Computed values

At the DFT (PBEsol) level, Ni2Ge3 [P-3m1] shows a density of 7.761 g/cm³, a mean distance to the nearest neighbour of 2.452 Å, a lattice constant a of 4.081 Å, a lattice constant c of 4.975 Å and a mean distance from the Ge site to its first shell of neighbours of 2.658 Å.

At the DFT (PBEsol) level, ZrO2 [P42/nmc] (+2% uniaxial strain along [100]) shows a volume of 11.2 Å³/atom. When unstrained ZrO2 (P42/nmc) is measured, the volume is 11.13 Å³/atom (diffraction).

According to PET-OMat-S (machine-learned potential), In2AsSb [Cc] has an energy of formation of -0.15 eV/atom.

At the SevenNet-l3i5 (machine-learned potential) level, SrFCl [P63/mmc] shows an energy of formation of -3.23 eV/atom.

According to PET-MAD-S 1.6 (machine-learned potential), cubic cobalt(II,III) oxide (+1.5% strain along [001], no Poisson relaxation) has an energy relative to the unstrained cell of 1.727 meV/atom and a uniaxial stress, positive in tension of 4.134 GPa.

At the DFT (PBEsol) level, ZrTiN2 [P-6m2] (+1.5% biaxial strain in the (0001) plane, other dimensions held) shows a density of states within about 0.2 eV of the Fermi level of 0.271 states/eV per atom, a mean Fermi velocity of 4.159 10⁵ m/s, an energy relative to the unstrained cell of 9.215 meV/atom and a mean in-plane stress, positive in tension of 9.490 GPa.

At the PBE+D3 level, α-tin monoxide [P4/nmm] shows a volume of 18.6 Å³/atom. As measured, SnO (P4/nmm) has a volume of 17.48 Å³/atom (diffraction).

According to PBE+U, LiEuBi [Pnma] has a volume of 28.8 Å³/atom.

According to DFT (PBEsol), wurtzite boron nitride ((10-10) in-plane biaxial strain of +1.6%) has a static permittivity of 7.0. Experiment gives unstrained BN (phase not stated) a static permittivity of 7.1.

At the DFT (PBEsol) level, In2Ga2SbBi3 [Pm] shows an energy of formation of 0.03 eV/atom.

According to CHGNet 0.3.0+D3(BJ) (machine-learned potential), boron thiophosphate [I222] (remark: doubtful: it relaxed to a cell whose proportions differ from the given one's by over 8%; without LO-TO splitting) has a top optical phonon of 519 cm-1.

According to optB88-vdW, BaSrHfTiO6 [Pmmm] (remark: doubtful: it includes the strain energy of another functional's geometry) has an energy relative to the P42/mmc order of -2.306 meV/atom.